formula; space group; theory; mean atomic volume [Å3/atom]; measured
Hg₂Cl; No. 139; r2SCAN+D3; 27; -
SnGaBa; No. 109; DFT-r2SCAN; 32; -
LiGaGe2; C2221; DFT-r2SCAN; 20; -
PClF₂; No. 62; r2SCAN+D4; 21; -
CsAuO2; Pnma; DFT-PBE; 27; -
lithium manganese dioxide; No. 8; r2SCAN+U; 10; LiMnO2 (Pmmn): volume = 9.23 Å³/atom (diffraction)
sodium borofluoride; No. 181; DFT-PBE; 15; NaBF4 (Cmcm): volume = 12.11 Å³/atom (diffraction)
CdAgTlSe₂; No. 62; r2SCAN+rVV10; 27; -
RhMnTlSe₃; No. 160; DFT-r2SCAN; 23; -
HfMgK₂Se₄; No. 10; r2SCAN+rVV10; 26; -
Cu₂Ni; No. 71; DFT-r2SCAN; 11; -
Tc₃HfB₂; No. 191; DFT-r2SCAN; 13; -
dirubidium chromium tetrachloride; No. 136; r2SCAN+rVV10; 32; Rb2CrCl4 (I4/mmm): volume = 29.78 Å³/atom (diffraction)
VZr₄Mg₂N₈; No. 139; DFT-r2SCAN; 12; -
CdTl₂GeTe₄; No. 121; DFT-r2SCAN; 33; volume = 31.08 Å³/atom (175 K, diffraction)
AuNbGe; No. 62; DFT-r2SCAN; 17; -
InCo₃N; No. 221; r2SCAN+rVV10; 11; -
Ac2PbBiSb3; P-4m2; r2SCAN+rVV10; 36; -
YLu₂B₆; No. 191; DFT-r2SCAN; 11; -
P₂BrCl₇; No. 8; r2SCAN+D4; 30; -
MnZnO₂; No. 115; r2SCAN+U; 12; -
Pb₂Rh₃K; No. 191; DFT-r2SCAN; 22; -
molybdenum(IV) oxide; No. 44; DFT-PBEsol; 14; MoO2 (P21/c): volume = 10.83 Å³/atom (diffraction)
SiO2; P63/mmc; DFT-r2SCAN; 21; SiO2 (P3121): volume = 12.58 Å³/atom (diffraction)